SrPtAgGe2 (space group I-4m2) | r²SCAN | volume: 20.6 Å³ per atom
Zn2LaAs2 (space group P-3m1) | PBEsol | bulk modulus: 77 GPa
Nb5Mo3 (space group P4/mmm), at 1.5 GPa | HSE06 | lowest optical phonon at the zone centre (negative if imaginary): 44.80 cm⁻¹
LaNi2AsN (space group Cmcm) | HSE06 | density of states within about 0.4 eV of the Fermi level: 0.403 states/eV per atom
Au4GeBi2S (space group I4/mmm) | HISS | calculated band gap: 0.00 eV
CaVNiAs2 (space group I-4m2) | PBEsol | calculated band gap: 0.00 eV
InGa2Sn (space group Fm-3m) | WC | mean Fermi velocity: 13.02 10⁵ m/s
Cd3Zn2Se2Te3 (space group R3m), -1.5% biaxial strain in the (0001) plane | HSE06 | calculated band gap: 1.15 eV
Sc6B2InSn (space group Fm-3m) | LDA | bulk modulus: 91 GPa
ScNbO4 (space group I41/a) | SevenNet-l3i5 (machine-learned potential) | volume: 11.4 Å³ per atom
Ti2HfC (space group P63/mmc) | PET-OMAD-S (machine-learned potential) (remark: without LO-TO splitting) | highest zone-center phonon frequency: 636 cm⁻¹
Au2PdSn (space group I-4m2) | MACE-MPA-0 (machine-learned potential) | elastic constant C44: 18.23 GPa | Poisson's ratio (Hill average): 0.438 | longitudinal speed of sound in a polycrystal: 3.032 km/s | transverse speed of sound in a polycrystal: 1.007 km/s | elastic Debye temperature: 129.1 K
Na2HgTe2 (space group I4/mmm) | r²SCAN | median energy of the optical transitions: 4.574 eV
MnO (space group Cmc21) | LDA | largest spin moment on one atom: 3.876 μB [measured: MnO (Fm-3m): ordered moment = 5 μB (for Mn, neutron diffraction)]
SnGeC (space group P3m1) | PET-OMat-S (machine-learned potential) | formation energy: 1.03 eV per atom
NbTi5C6 (space group P-3m1) | HSE06 | elastic constant C33: 555.6 GPa | elastic constant C44: 213.6 GPa | Poisson's ratio (Hill average): 0.202 | longitudinal speed of sound in a polycrystal: 10.16 km/s | transverse speed of sound in a polycrystal: 6.207 km/s | elastic Debye temperature: 942.0 K
Ag2GeS3 (space group Cmc21) | HSE06 | formation energy: -0.32 eV per atom [measured: formation enthalpy = -198 kJ/mol (298 K, EMF)]
Mg3La3Cu2AuZn3 (space group Imm2) | r²SCAN | mean distance from Au to its 8 nearest neighbours: 3.059 Å
AuCu3 (space group P63/mmc), on the lattice of PdCu3 | r²SCAN | resistivity from phonons at 300 K (in the basal plane): 3.749 μΩ cm | resistivity from phonons at 300 K (along c): 2.340 μΩ cm | electron-phonon coupling constant λ: 0.171 | electrons' mean free path at 300 K: 29.21 nm [measured: unstrained AuCu3 (Pm-3m): resistivity = 5.5 μΩ cm (equilibrium atomic order at 150 C; measurement temperature not clearly stated), resistivity = 2.9 μΩ cm (298 K, ordered, phonon part only); unstrained AuCu3 (ordered, Pm-3m): electron–phonon coupling constant = 0.13 (4.2 K, ordered (annealed) alloy, point-contact lambda derived from spectra, point-contact spectroscopy)]
CuIn2PSe2 (space group I-4m2), at 2 GPa | WC | volume: 24.4 Å³ per atom
SrPtAuIn (space group R3m) | HSE06 (remark: doubtful: it includes the strain energy of another functional's geometry) | formation energy: -0.70 eV per atom
SrPbO3 (space group C2/m) | SevenNet-l3i5+D3(BJ) (machine-learned potential) | elastic Debye temperature: 235.5 K
Cd2Zn3Se3Te2 (space group R3m) | MGGAC | mean electron effective mass: 0.16 electron masses
ZrO2 (space group Pca21), +0.5% biaxial strain in the (010) plane | DSH | calculated smallest direct gap: 6.608 eV [measured: unstrained ZrO2 (monoclinic, P21/c): smallest direct gap = 5.3 eV (electron energy loss spectroscopy)]
ZrTi2Pd3Si3 (space group P3m1) | r²SCAN | lowest optical phonon at the zone centre (negative if imaginary): 84.07 cm⁻¹
Ba3SrTaNbS9 (space group P3m1) | PBEsol | lowest optical phonon at the zone centre (negative if imaginary): -99.71 cm⁻¹
NaRb2TlI6 (space group R-3) | PBEsol (remark: without LO-TO splitting) | highest zone-center phonon frequency: 143 cm⁻¹
InAl2As2Sb (space group Pm) | PBEsol | calculated smallest direct gap: 0.189 eV
AlSiCN (space group P3m1), -0.8% uniaxial strain along [11-20] | PET-OMAD-S (machine-learned potential) | volume: 10.4 Å³ per atom
Mg3ZnZr4Rh4 (space group I4mm) | HSE06 | calculated band gap: 0.00 eV
CaAl2Ge2O8 (space group P-3) | r2SCAN+D3(BJ)-ATM (remark: doubtful) | hole mass (harmonic mean over directions): 5.135 m_e
CaRh2O6 (space group P-31m) | rev-vdW-DF2 | density of states within about 0.2 eV of the Fermi level: 0.848 states/eV per atom | spin polarisation near the Fermi level: 36.05 % | largest spin moment on one atom: 0.495 μB